[DFT (PBE)] CeSn3 (space group Pm-3m), (111) surface, 10.9 Å film: DOS within ~0.2 eV of EF = 1.782 states/eV per atom
[HSE06@PBE] CdZnSSe (space group R3m), (11-20) surface, 10.0 Å film: E_vac − E_VBM = 6.31 eV
[DFT (PBE)] Sr2CuNi3As4 (space group C222, no. 21): density = 6.418 g cm⁻³, mean nearest-neighbour distance = 2.563 angstrom, unit cell dimension a = 5.913 angstrom, b = 10.58 angstrom, length of lattice vector c = 5.910 angstrom, mean Ni–neighbor distance (4 nearest neighbors) = 2.394 angstrom
[DFT (PBEsol)] alpha-cobalt (space group P63/mmc, no. 194): mean atomic volume = 10.3 Å^3/atom [observed: volume = 11.08 Å³/atom (diffraction)]
[DFT (LDA)] NbIrSi (space group Pnma, no. 62), (001) face, 3.6 Å slab (remark: doubtful: it includes the strain energy of another functional's geometry): surface energy per unit area = 3.04 J m⁻²
[DFT (PBE)] Bi2FeAlO6 (space group R3, no. 146): largest single-site spin moment (m_max) = 3.957 μB
[revTPSS] CaMgSiCO6 (space group R3, no. 146): calculated band gap = 4.28 eV
[HSE06@PBE] ordered Mo0.75W0.25Se2, ultrathin sheet: calculated band gap = 2.02 eV
[WC] ordered Cd0.4Zn0.6O (space group Cm, no. 8), N_O defect (site 2 of 5), on 1 of 15 sublattice sites: net spin magnetisation per cell = 1.005 μB, largest single-site spin moment (m_max) = 0.601 μB
[WC] LiNbO3-type lithium tantalate, (11-20) face, 10.3 Å slab: calculated Eg (direct) = 3.361 eV [observed: bulk LiTaO3 (R3c): smallest direct gap = 4.9 eV (298 K)]
[DFT (LDA)] CoNi2Si6 (space group P-3m1), (10-10) surface, 13.0 Å film (remark: doubtful: it includes the strain energy of another functional's geometry): surface energy per unit area = 1.96 J m⁻²
[PET-MAD-S 1.6 (machine-learned potential)] TiWO5 (space group Pmn21, no. 31), (100) face, 9.4 Å slab: surface energy per unit area = 0.81 J m⁻²